DFT results

SrTi2ZrO6 [P4/mmm], at 4 GPa by PBE (remark: doubtful) → highest spin magnetic moment among all atomic sites 0.111 μ_B
CuZn5O6 [Cm] by LDA → highest spin magnetic moment among all atomic sites 0.001 μ_B
Cs2FeF4 [I4/mmm] by PBE+U → highest spin magnetic moment among all atomic sites 3.770 μ_B
CrI3, two-dimensional structure by SCAN → highest spin magnetic moment among all atomic sites 3.082 μ_B
Na2MnF6 [Fm-3m] by PBE0 → highest spin magnetic moment among all atomic sites 2.872 μ_B
zincochromite (ZnCr2O4) by optB86b-vdW+U (remark: not the ground state) → highest spin magnetic moment among all atomic sites 2.931 μ_B
LiFeS2O8 [C2/m], at 6 GPa by PBE+U → highest spin magnetic moment among all atomic sites 4.250 μ_B [experiment: LiFeS2O8 (P21/c) at ambient pressure: ordered moment 4.33 μB (for Fe, 1.85 K, neutron powder diffraction)]
Co3ZnF8 [P2/m], +3% uniaxial strain along [010], other dimensions held by PBE → highest spin magnetic moment among all atomic sites 2.710 μ_B, strain energy per atom 5.162 meV atom⁻¹, axial stress under uniaxial loading (tensile positive) 5.149 GPa